Calculated properties

Calculations on Nb$_2$O$_8$TiV (C2/m) (applied [010]–[001] shear of +1.5%) with GGA-PBEsol yield a density of states within about 0.4 eV of the Fermi energy of 0.462 states/eV per atom, a spin polarisation near the Fermi level of 53.02 %, a largest on-site spin moment of 1.596 Bohr magnetons, an energy difference ΔE with respect to the unstrained lattice of 0.756 meV per atom and a τ$_{shear}$ of 1.481 GPa.
With LAK, we obtain for diamond-cubic Ge a mean atomic volume of 24 Å3/atom. As measured, Ge (Fd-3m) has a volume of 22.64 Å³/atom (298 K, diffraction).
With PET-OMat-S (machine-learned potential), we obtain for ordered Si$_{0.25}$Ge$_{0.75}$O$_2$ (Immm) (under biaxial strain of -1% in the (001) plane) an energy difference ΔE with respect to the unstrained lattice of 3.911 meV per atom and a mean biaxial stress (tension positive) of -6.827 GPa.
With GGA-PBE, we obtain for Cr$_3$Li$_2$MnO$_8$ (P6$_3$mc) (keeping the Li$_2$MnV$_3$O$_8$ lattice) a net magnetic moment μ of 0.8 μB per atom.
Calculations on B2 AuLu with WC yield a density of states within about 0.2 eV of the Fermi energy of 0.479 states/eV per atom, a Fermi-surface average of v$_F$ of 7.191 10⁵ m/s, a Drude plasma energy ħω_p averaged over directions of 5.870 eV and an orientation-averaged ρλ product of 11.49 10⁻¹⁶ Ω m².
With PBE+D3(BJ), we obtain for GeHg$_2$O$_5$Sn (P3m1) an E$_{form}$ of -0.9 eV per atom.
Calculations on CuPtSn$_2$ (P$\bar{3}$m1) (under biaxial strain of +1% in the (0001) plane) with LDA yield a theoretical band gap E$_g$ of 0.0 eV.
With GGA-PBE, we obtain for Hf$_2$InS$_3$ (P$\bar{3}$m1) a mean atomic volume of 22 Å3/atom.
Calculations on a 2D sheet of CdO$_3$Sn$_2$ (keeping the MgSn$_2$O$_3$ lattice) with r²SCAN yield an ionization potential of 5.0 eV.
Calculations on CuAu-ordered In$_{0.5}$Ga$_{0.5}$Sb (P$\bar{4}$m2) (uniaxial strain ε = +1.2% along [100]) with GGA-PBE (remark: without LO-TO splitting) yield a highest phonon wavenumber at q = 0 (without LO–TO splitting) of 199 cm⁻¹.
Calculations on LaO$_3$Sc (C2/m) (under biaxial strain of -1% in the (100) plane) with r²SCAN yield a first-shell Sc bond distance (max.) of 2.220 angstrom and an ε$_⊥$ (normal to the (100) plane) of 0.941 %.
Calculations on AlAuOSe (R3m) with PBE+D3(BJ) yield an E$_{form}$ of -1.1 eV per atom.
With PBE+D3(BJ), we obtain for ZnGeN2 (P-6m2) (at 8 GPa) a mean atomic volume of 12 Å3/atom. In the lab, ZnGeN2 (Pna21) at ambient pressure shows a volume of 11.40 Å³/atom (diffraction).
Calculations on MnFe3 (P4/mmm) with MEAM (force field) yield a mean atomic volume of 12 Å3/atom.
Calculations on ordered SnS$_{1.5}$Se$_{0.5}$ (P3m1) with PET-OMAD-S+D3(BJ) (machine-learned potential) yield an E$_{form}$ of -0.5 eV per atom.
Calculations on NbO$_8$Si$_2$Zr (I$\bar{4}$m2) with MACE-MPA-0 (machine-learned potential) yield a mean atomic volume of 11 Å3/atom.
Calculations on Hg$_3$MgS$_6$Zn$_2$ (P3m1) with GGA-PBEsol yield a mean atomic volume of 23 Å3/atom.
With rVV10, we obtain for MoSTe$_3$W (P3m1) (uniaxial strain ε = -1.2% along [1$\bar{1}$00]) a unit-cell edge length a of 3.469 angstrom, a unit cell dimension c of 13.80 angstrom, a ρ of 7.962 g/cm^3, an average distance from each atom to its closest neighbor of 2.657 angstrom, a smallest first-neighbour distance of tellurium of 2.743 angstrom and a first-shell Te bond distance (max.) of 2.767 angstrom.
Calculations on GeSi2N4 (Cc) (+1% biaxial strain in the (010) plane) with HSE06@PBE yield a theoretical band gap E$_g$ of 4.4 eV.
With r²SCAN, we obtain for GeO$_6$Zr$_2$ (Immm) an E$_{form}$ of -2.7 eV per atom.
With GGA-PBE, we obtain for In2AsSb (P3m1) (remark: doubtful) a stiffness matrix element C44 of 17.48 GPa, a VRH Poisson's ratio of 0.294, a Vickers hardness predicted by an empirical model of 2.978 GPa, a polycrystalline longitudinal sound velocity of 3.550 km s⁻¹, a polycrystalline shear wave velocity of 1.919 km s⁻¹ and a Debye temperature from elastic wave velocities of 198.7 K.
Calculations on N$_3$Nb$_2$Ti (P$\bar{3}$m1) with GGA-PBE yield an E$_{form}$ of -1.2 eV per atom.
With PET-OMat-S (machine-learned potential), we obtain for GeNi$_3$PdSi$_3$ (Pm) a mean atomic volume of 13 Å3/atom.
Calculations on 4H diamond (C) (uniaxial strain ε = +1.6% along [0001]) with GGA-PBEsol yield a static dielectric constant κ of 6. Measurements on C (diamond, Fd-3m) find a static permittivity of 5.5 (undoped).
With GGA-PBEsol, we obtain for a 2D sheet of BrCrO (both in-plane lattice constants changed by -3%) an average distance from each atom to its closest neighbor of 2.092 angstrom, a vertical height h between the lowest and highest atoms of 5.451 angstrom, a smallest first-neighbour distance of bromine of 2.441 angstrom and a first-shell Br bond distance (max.) of 2.441 angstrom.
Calculations on AsClTi (P3m1) (under biaxial strain of +0.5% in the (0001) plane) with PBE+D3(BJ) yield an energy difference ΔE with respect to the unstrained lattice of 0.263 meV per atom and a mean biaxial stress (tension positive) of 0.610 GPa.
With r²SCAN, we obtain for Ni8CO (P4/mmm) (spins ferromagnetic) a density of states within about 0.2 eV of the Fermi energy of 0.951 states/eV per atom, a spin polarisation near the Fermi level of -62.38 % and a largest on-site spin moment of 0.818 Bohr magnetons.
Calculations on C$_4$Si$_3$Ta (P3m1) with r²SCAN (remark: doubtful: it includes the strain energy of another functional's geometry) yield an E$_{form}$ of -0.1 eV per atom.
Calculations on Ca$_3$P$_4$Zn$_4$ (Immm) (keeping the Ca$_3$Zn$_4$As$_4$ lattice) with GGA-PBEsol yield a density of states within about 0.4 eV of the Fermi energy of 0.195 states/eV per atom.
Calculations on GaAl (R-3m) with GGA-PBE yield an E$_{form}$ of 0.0 eV per atom.
With r²SCAN, we obtain for ordered In$_{0.875}$Al$_{0.125}$P (P$\bar{4}$2m) a ρ of 4.481 g/cm^3, an average distance from each atom to its closest neighbor of 2.499 angstrom, a unit-cell edge length a of 5.847 angstrom, a unit cell dimension c of 11.69 angstrom and an average first-shell bond length around the P site of 2.517 angstrom.
Calculations on C$_2$WZr (P$\bar{6}$m2) (under biaxial strain of -2% in the (0001) plane) with GGA-PBEsol yield a unit-cell edge length a of 2.974 angstrom, a unit cell dimension c of 5.824 angstrom, a ρ of 11.14 g/cm^3, an average distance from each atom to its closest neighbor of 2.211 angstrom, a smallest first-neighbour distance of zirconium of 2.338 angstrom and a first-shell Zr bond distance (max.) of 2.338 angstrom.